Simulation summary

compound	symmetry	case	theory	remark	result	experiment
Zn5S3Se2	R3m	+1.2% uniaxial strain along [1-100]	LDA	-	hole mass (harmonic mean over directions) 0.338 m_e; energy relative to the unstrained cell 0.758 meV/atom; uniaxial stress, positive in tension 1.122 GPa	-
BaNi2GeSn	I4mm	-	PET-OMat-S (machine-learned potential)	-	lowest optical phonon at the zone centre (negative if imaginary) -50.52 cm⁻¹	-
MnP	P63/mmc	-	PBE	not the ground state	density of states within about 0.2 eV of the Fermi level 0.792 states/eV per atom; mean Fermi velocity 3.179 10⁵ m/s; spin polarisation near the Fermi level 4.18 %; largest spin moment on one atom 1.429 μB	MnP (Pnma): ordered moment = 1.29 μB (for Mn)
rhombohedral Sr3Nb2O8	#166	-	r2SCAN	without LO-TO splitting	highest zone-center phonon 881 cm-1	-
Zn2STe	P3m1	at 1.5 GPa	PBE	-	change in volume -2.679 %	-
tetragonal HfO2	#137	ε_[001] = +1%, uniaxial	PBE	-	calculated smallest direct gap 4.760 eV	unstrained HfO2 (monoclinic, P21/c): smallest direct gap = 5.61 eV (powder, 300 K, diffuse reflectance)
rhombohedral PbCdSeTe	#160	with the lattice vectors of PbZnSeTe	rVV10	-	calculated band gap 0.26 eV	-
rhombohedral GaP	#166	-	LDA	-	hole mass (harmonic mean over directions) 0.213 m_e	GaP (sphalerite, F-43m): hole mass = 0.67 m_e
NiSi	F-43m	-	r2SCAN	doubtful: it includes the strain energy of another functional's geometry	energy relative to the Pmmn structure 684.1 meV/atom	-
M'-YTaO4	-	(010) biaxial strain, ε = -1.2%	PBEsol	-	energy relative to the unstrained cell 4.165 meV/atom; mean in-plane stress, positive in tension -4.362 GPa	-
tetragonal Ru2Si3	P-4c2	+1.5% biaxial strain in the (001) plane, other dimensions held	HSE06@PBE	-	calculated band gap 0.73 eV	unstrained Ru2Si3 (tetragonal, P-4c2): band gap = 0.44 eV (high-temperature phase, above 1200 K, high-temperature resistivity)
Ir2NbVO8	Pmmm	-	AM05	-	density of states within about 0.4 eV of the Fermi level 0.494 states/eV per atom; largest spin moment on one atom 0.000 μB	-
zinc-blende ZnSe	#216	-	GW (G0W0@PBE)	-	calculated band gap 2.29 eV	band gap = 2.67 eV (zincblende)
ε-TaN	#189	(0001) biaxial strain, ε = +2%	PET-OMat-S (machine-learned potential)	-	energy relative to the unstrained cell 17.92 meV/atom; mean in-plane stress, positive in tension 12.14 GPa	-
RuVO4	Cmmm	+1% biaxial strain in the (001) plane	SevenNet-0 (machine-learned potential)	doubtful: it relaxed to a cell whose proportions differ from the given one's by over 8%	volume 10.6 Å³/atom	-
ZrPtS4	P2/m	+0.75% biaxial strain in the (100) plane	HSE06@PBE	-	calculated smallest direct gap 1.810 eV	-
orthorhombic Si2CN4	#41	(001) biaxial strain, ε = +2.4%	PBE+D3	-	calculated band gap 4.32 eV	-
1T-PtSe2	-	(0001) biaxial strain, ε = -1.5%	PBE+D3(BJ)	-	lowest optical phonon at the zone centre (negative if imaginary) 164.1 cm⁻¹	-
tetragonal ZrWO5	#107	-	PBEsol+U	doubtful	electron effective mass 0.40 m_e	-
tetragonal MnCoNi6	#123	(001) biaxial strain, ε = -1.6%	PET-OMat-S (machine-learned potential)	-	volume 10.9 Å³/atom	-
fluorite-type LuH2	-	(001) biaxial strain, ε = -1%	PBEsol+D3(BJ)	-	density of states within about 0.2 eV of the Fermi level 0.186 states/eV per atom; mean Fermi velocity 7.335 10⁵ m/s; energy relative to the unstrained cell 1.166 meV/atom; mean in-plane stress, positive in tension -1.616 GPa	-
Sb2RuFeO6	Pmm2	-	SevenNet-l3i5 (machine-learned potential)	doubtful: it relaxed to a cell whose proportions differ from the given one's by over 8%	volume 14.6 Å³/atom	-
CoNiSi4	P4/mmm	+1% uniaxial strain along [001]	GFN1-xTB (tight binding)	-	energy relative to the unstrained cell 0.330 meV/atom; uniaxial stress, positive in tension 0.565 GPa	-
hexagonal TaMoS4	#187	-	LDA	-	lowest optical phonon at the zone centre (negative if imaginary) 32.12 cm⁻¹	-